Calculations on Zr3MnO (space group Pm-3m) (-1% strain applied along the [110] axis) with r²SCAN yield a magnetic moment of 0.56 μB per atom.
Calculations on Mo2SiGe (space group Cmmm) (in the unit cell of Ti2SiGe) with r²SCAN yield a density of states within about 0.2 eV of the Fermi level of 0.845 states/eV per atom and a mean Fermi velocity of 4.840 10⁵ m/s.
In experiments on ZnAl2Se4 (I-4), the volume is 23.58 Å³/atom (diffraction). Calculations on defect chalcopyrite zinc aluminum selenide with PBEsol yield a volume of 23.6 Å³ per atom.
With PBEsol, we obtain for TiIrRhIn (space group I-4m2) an elastic constant C13 of 176.6 GPa, an elastic constant C33 of 315.1 GPa, an elastic constant C44 of 106.8 GPa, a Drude plasma energy (mean over directions) of 4.655 eV, a Drude plasma energy (along c) of 7.497 eV and a resistivity times mean free path, ρλ (mean over directions) of 14.99 10⁻¹⁶ Ω m².
Calculations on KRb3SeTe (space group R3m) with r²SCAN yield an electron effective mass of 0.33 electron masses.
With LDA, we obtain for Ag2PtF6 (space group R-3) (remark: doubtful: it relaxed to a cell whose proportions differ from the given one's by over 8%) a calculated smallest direct gap of 1.940 eV.
Calculations on TlAlPAs (space group Cc) with PET-OMat-S (machine-learned potential) yield a bulk modulus of 57 GPa.
With MN15-L, we obtain for Ba2ZrTiN4 (space group P4mm) a hole mass (harmonic mean over directions) of 0.543 m_e.
Calculations on MnZn4 (space group Im-3m) with PET-OMat-S (machine-learned potential) (remark: not the ground state) yield a bulk modulus of 53 GPa.
Calculations on WRuIr2 (space group Cmcm) with r²SCAN yield an elastic Debye temperature of 461.7 K.
With PBEsol, we obtain for Au2SnSb (space group R-3m) a calculated band gap of 0.00 eV.
With BEEF-vdW, we obtain for MgLa4Al (space group P4/mmm) (remark: doubtful) a density of states within about 0.2 eV of the Fermi level of 1.389 states/eV per atom.
Calculations on HgGa2S2Se2 (space group C2) with PET-OMat-S (machine-learned potential) yield a volume of 25.5 Å³ per atom.
Calculations on CdGaAlSTe2Se (space group P1) with PBEsol yield a mean electronic relative permittivity of 7.944 and a long-wavelength refractive index (mean over directions) of 2.818.
With SevenNet-0 (machine-learned potential), we obtain for WMoGe2Si2 (space group Cm) a bulk modulus of 182 GPa.
Calculations on Cu3Al (space group Imm2) (on the lattice of Ag3Al) with PBEsol yield a density of states within about 0.2 eV of the Fermi level of 0.361 states/eV per atom and a mean Fermi velocity of 8.431 10⁵ m/s.
In the lab, HfSe2 (1T, P-3m1) shows a smallest direct gap of 2.02 eV (reflectivity). With DD-RSH-CAM, we obtain for hafnium diselenide (HfSe2) (space group Pbca) a calculated smallest direct gap of 1.522 eV.
With PBEsol, we obtain for InB3Sb2As2 (space group Cm) (remark: doubtful: differences from other cells or methods may come from unequal k-meshes, smearings or other settings) a lowest optical phonon at the zone centre (negative if imaginary) of 48.82 cm⁻¹.
With PBEsol, we obtain for Ti2CO (space group R3m) a lowest optical phonon at the zone centre (negative if imaginary) of 241.6 cm⁻¹, a resistivity from phonons at 300 K (in the basal plane) of 24.25 μΩ cm, a resistivity from phonons at 300 K (along c) of 58.28 μΩ cm, an electron-phonon coupling constant λ of 0.171 and an electrons' mean free path at 300 K of 11.04 nm.
With mTASK, we obtain for Sn3HfO8 (space group Immm) (in the unit cell of Sn3GeO8) a calculated band gap of 4.36 eV.
With PBEsol, we obtain for CuAg3O2 (space group C2/m) (remark: doubtful: the cell and its end members may not have kept one structure) an energy of mixing from Cu2O and Ag2O in the Cmcm structure of -44.33 meV/atom.
Calculations on Sc2Ir (space group I4/mmm) with PBEsol yield a lowest optical phonon at the zone centre (negative if imaginary) of 151.6 cm⁻¹, a resistivity from phonons at 300 K (in the basal plane) of 49.10 μΩ cm, a resistivity from phonons at 300 K (along c) of 23.96 μΩ cm and an electrons' mean free path at 300 K of 3.739 nm.
Calculations on SrCaMgP2 (space group Cmc21) with DD-r2SCANH yield a calculated smallest direct gap of 2.448 eV.
With vdW-DF2, we obtain for BeZn4S3Se2 (space group R3m) a calculated band gap of 1.00 eV.